Calculated properties

At the PBE level, K4Cd2CS2 (P4/mmm) (at p = 1 GPa) shows a lattice parameter a of 4.934 Å, a c of 9.885 Å, a density of 3.156 g/cm³, an avg. NN distance rNN of 2.867 Å, a shortest S–neighbor distance in the first coordination shell of 3.065 Å and a longest center-to-vertex distance in the S coordination polyhedron of 3.069 Å. According to PBE, Mn5Pt2Pd3 (P2/m) (+3.6% biaxial strain in the (010) plane) has a lattice parameter a of 7.120 Å, a b-axis length of 2.889 Å, a c of 7.723 Å, a density of 10.35 g/cm³, an avg. NN distance rNN of 2.743 Å and a shortest Pt–neighbor distance in the first coordination shell of 2.733 Å. At the PBE level, MgScYO4 (Aem2) shows a lattice parameter a of 5.458 Å, a b-axis length of 5.510 Å, a c of 11.46 Å, a density of 4.283 g/cm³, an avg. NN distance rNN of 2.018 Å and a shortest O–neighbor distance in the first coordination shell of 1.960 Å. At the PBEsol level, AgS (C2/c) shows a lattice parameter a of 6.054 Å, a b-axis length of 4.229 Å, a c of 6.200 Å, a density of 6.115 g/cm³, an avg. NN distance rNN of 2.412 Å and a conventional unit cell angle β of 106.7 deg. According to PBE, AlB2N3 (Imm2) has a lattice parameter a of 2.734 Å, a b-axis length of 8.213 Å, a c of 3.935 Å, a density of 3.407 g/cm³, an avg. NN distance rNN of 1.622 Å and a shortest B–neighbor distance in the first coordination shell of 1.576 Å. At the PBEsol level, Cd4SSeTe2 (Pm) (-1.2% biaxial strain in the (001) plane) shows a lattice parameter a of 7.122 Å, a b-axis length of 4.348 Å, a c of 7.721 Å, a density of 5.667 g/cm³, an avg. NN distance rNN of 2.619 Å and a shortest Cd–neighbor distance in the first coordination shell of 2.516 Å. At the rev-vdW-DF2 level, hexagonal GST shows a lattice parameter a of 4.277 Å, a c of 17.12 Å, a density of 6.286 g/cm³, an avg. NN distance rNN of 3.000 Å, a shortest Ge–neighbor distance in the first coordination shell of 2.985 Å and a longest center-to-vertex distance in the Ge coordination polyhedron of 3.008 Å. In the lab, it shows a = 4.225, c = 17.239 Å (hexagonal) and a density of 6.441 g/cm³ (trigonal, X-ray density). At the PBEsol level, TiTa2Si6 (C222) (+1.6% [100] uniaxial strain) shows a lattice parameter a of 4.804 Å, a b-axis length of 8.199 Å, a c of 6.543 Å, a density of 7.452 g/cm³, an avg. NN distance rNN of 2.557 Å and a shortest Ta–neighbor distance in the first coordination shell of 2.603 Å. At the rev-vdW-DF2 level, h-boron nitride (P63/mmc) (+3% [1-100] uniaxial strain) shows a lattice parameter a of 2.563 Å, a c of 6.560 Å, a density of 2.249 g/cm³, an avg. NN distance rNN of 1.458 Å, a shortest N–neighbor distance in the first coordination shell of 1.458 Å and a longest center-to-vertex distance in the N coordination polyhedron of 1.484 Å. In experiments on unstrained BN (h-BN, P63/mmc), a = 2.504, c = 6.66 Å (298 K, X-ray structural analysis). In experiments on unstrained BN (hexagonal, P63/mmc), the density is 2.2 g/cm³. According to PBEsol, ZrMoN2 (P-3m1) has a lattice parameter a of 2.937 Å, a c of 5.810 Å, a density of 8.231 g/cm³, an avg. NN distance rNN of 2.207 Å, a shortest Zr–neighbor distance in the first coordination shell of 2.288 Å and a longest center-to-vertex distance in the Zr coordination polyhedron of 2.288 Å. According to PBE, WAl4 (Cm) (-1% biaxial strain in the (010) plane) has a lattice parameter a of 5.226 Å, a b-axis length of 17.92 Å, a c of 5.190 Å, a density of 6.073 g/cm³, an avg. NN distance rNN of 2.616 Å and a shortest W–neighbor distance in the first coordination shell of 2.541 Å. When unstrained WAl4 (Cm) is measured, the density is 6.04 g/cm³ (X-ray). According to PBE+U, AgCoF4 (P213) has a lattice parameter a of 7.231 Å. According to r²SCAN+D3(BJ), TiSiP2I2 (Pm) has a lattice parameter a of 6.506 Å, a b-axis length of 3.567 Å, a c of 6.819 Å, a density of 4.112 g/cm³, an avg. NN distance rNN of 2.452 Å and a conventional unit cell angle β of 91.89 deg. According to r²SCAN, Nb5N6 (P63/mcm) has a lattice parameter a of 5.209 Å, a c of 10.41 Å, a density of 7.450 g/cm³, an avg. NN distance rNN of 2.149 Å, a shortest Nb–neighbor distance in the first coordination shell of 2.135 Å and a longest center-to-vertex distance in the Nb coordination polyhedron of 2.192 Å. In the lab, it shows a = 5.193, c = 10.38 Å (diffraction). According to PBE, HgBiO2 (P4mm) has a lattice parameter a of 4.006 Å, a c of 4.946 Å, a density of 9.237 g/cm³, an avg. NN distance rNN of 2.296 Å, a shortest Hg–neighbor distance in the first coordination shell of 2.442 Å and a longest center-to-vertex distance in the Hg coordination polyhedron of 2.442 Å. At the PBEsol level, KLaNBr (R3m) shows a lattice parameter a of 3.892 Å, a c of 22.55 Å, a density of 4.579 g/cm³, an avg. NN distance rNN of 2.765 Å, a shortest La–neighbor distance in the first coordination shell of 2.399 Å and a longest center-to-vertex distance in the La coordination polyhedron of 2.399 Å. At the PBE level, ordered WGe0.6Si1.4 (Fmm2) shows a lattice parameter a of 4.618 Å, a b-axis length of 23.09 Å, a c of 7.990 Å, a density of 10.40 g/cm³, an avg. NN distance rNN of 2.620 Å and a shortest Ge–neighbor distance in the first coordination shell of 2.617 Å. According to PBEsol, L10 NiFe (P4/mmm) (at 15 GPa) has a lattice parameter a of 2.411 Å, a c of 3.479 Å, a density of 9.404 g/cm³, an avg. NN distance rNN of 2.411 Å, a shortest Ni–neighbor distance in the first coordination shell of 2.411 Å and a longest center-to-vertex distance in the Ni coordination polyhedron of 2.436 Å. In the lab, NiFe (tetrataenite, P4/mmm) at ambient pressure shows a density of 8.28 g/cm³. In the lab, NiFe (tetrataenite, tetraauricupride type, P4/mmm) at ambient pressure shows a = 2.533, c = 3.582 Å (primitive tetragonal cell, Z=1). At the PBEsol level, FeCoB (Fmmm) (+0.8% biaxial strain in the (100) plane) shows a lattice parameter a of 4.099 Å, a b-axis length of 6.995 Å, a c of 7.192 Å, a density of 8.090 g/cm³, an avg. NN distance rNN of 2.108 Å and a shortest Co–neighbor distance in the first coordination shell of 2.120 Å. According to PBEsol, ZrNiSi2 (Pmn21) (+1% isotropic strain within the (001) plane) has a lattice parameter a of 3.887 Å, a b-axis length of 5.701 Å, a c of 5.138 Å, a density of 6.011 g/cm³, an avg. NN distance rNN of 2.456 Å and a shortest Zr–neighbor distance in the first coordination shell of 2.682 Å. According to r²SCAN, Ru3Ir (P-3m1) (+2% biaxial strain in the (11-20) plane) has a lattice parameter a of 2.748 Å, a c of 17.57 Å, a density of 14.55 g/cm³, an avg. NN distance rNN of 2.669 Å, a shortest Ir–neighbor distance in the first coordination shell of 2.684 Å and a longest center-to-vertex distance in the Ir coordination polyhedron of 2.824 Å. At the PBEsol level, Ga2Si2O7 (Fd-3m) (at p = 6 GPa) shows a lattice parameter a of 9.074 Å, a density of 5.470 g/cm³, an avg. NN distance rNN of 1.809 Å and an average nearest-neighbor distance at the 2-coordinate Ga site of 1.965 Å. According to r²SCAN, Li2Ga (Cmcm) has a lattice parameter a of 4.504 Å, a c of 4.309 Å, a density of 3.064 g/cm³ and a longest center-to-vertex distance in the Li coordination polyhedron of 3.276 Å. In experiments on it, a = 4.562, b = 9.542, c = 4.364 Å (diffraction, on the paper's own axes). According to PBE, AuCuSn8 (C222) (-1.2% isotropic strain within the (100) plane) has a lattice parameter a of 6.716 Å, a b-axis length of 11.58 Å, a c of 6.454 Å, a density of 8.005 g/cm³, an avg. NN distance rNN of 2.812 Å and a shortest Cu–neighbor distance in the first coordination shell of 2.784 Å. At the rev-vdW-DF2 level, boron phosphide (BP) (P63/mmc) (+1% [1-100] uniaxial strain) shows a lattice parameter a of 3.232 Å, a c of 7.103 Å, a density of 2.173 g/cm³, an avg. NN distance rNN of 1.857 Å, a shortest P–neighbor distance in the first coordination shell of 1.857 Å and a longest center-to-vertex distance in the P coordination polyhedron of 1.866 Å. When unstrained BP (sphalerite, F-43m) is measured, the density is 2.97 g/cm³ (theoretical (X-ray) density). At the PBE level, Li2TaAsO6 (R3) (+1.2% biaxial strain in the (0001) plane) shows a lattice parameter a of 5.118 Å, a c of 13.20 Å, a density of 6.083 g/cm³, an avg. NN distance rNN of 1.907 Å, a shortest Ta–neighbor distance in the first coordination shell of 1.958 Å and a longest center-to-vertex distance in the Ta coordination polyhedron of 2.038 Å. At the PBEsol level, TiTaAl2 (Amm2) shows a lattice parameter a of 2.801 Å, a b-axis length of 5.598 Å, a c of 24.60 Å, a density of 7.303 g/cm³, an avg. NN distance rNN of 2.796 Å and a shortest Al–neighbor distance in the first coordination shell of 2.784 Å. At the r²SCAN level, Mg2ScPO2 (I4/mmm) (at p = 16 GPa) shows a lattice parameter a of 3.730 Å, a c of 10.51 Å, a density of 3.556 g/cm³, an avg. NN distance rNN of 2.082 Å, a shortest O–neighbor distance in the first coordination shell of 1.947 Å and a longest center-to-vertex distance in the O coordination polyhedron of 2.069 Å. At the rev-vdW-DF2 level, PbSi2C2Sn (P3m1) (+0.75% isotropic strain within the (0001) plane) shows a lattice parameter a of 3.179 Å, a c of 11.72 Å, a density of 6.575 g/cm³, an avg. NN distance rNN of 2.129 Å, a shortest Pb–neighbor distance in the first coordination shell of 2.811 Å and a longest center-to-vertex distance in the Pb coordination polyhedron of 3.179 Å. At the PBEsol level, andalusite (Al2SiO5) (+3% [001] uniaxial strain) shows a lattice parameter a of 7.702 Å, a b-axis length of 7.871 Å, a c of 5.751 Å, a density of 3.087 g/cm³, an avg. NN distance rNN of 1.714 Å and a shortest O–neighbor distance in the first coordination shell of 1.630 Å. Experiment gives Al2SiO5 (Pnnm) a = 7.792, b = 7.896, c = 5.553 Å (back-reflection Weissenberg X-ray, on the paper's own axes). Experiment gives unstrained Al2SiO5 (andalusite, Pnnm) a density of 3.15 g/cm³ (printed as specific gravity). At the PBEsol level, Cd2MnO4 (Fmmm) (at p = 7.5 GPa) shows a lattice parameter a of 5.087 Å, a b-axis length of 5.088 Å, a c of 11.68 Å, a density of 7.551 g/cm³, an avg. NN distance rNN of 1.937 Å and a shortest O–neighbor distance in the first coordination shell of 1.799 Å. At the PBEsol level, InAlO3 (R32) (+1.5% [1-100] uniaxial strain) shows a lattice parameter a of 5.243 Å, a c of 13.56 Å, a density of 5.920 g/cm³, an avg. NN distance rNN of 1.970 Å, a shortest O–neighbor distance in the first coordination shell of 1.915 Å and a longest center-to-vertex distance in the O coordination polyhedron of 2.090 Å.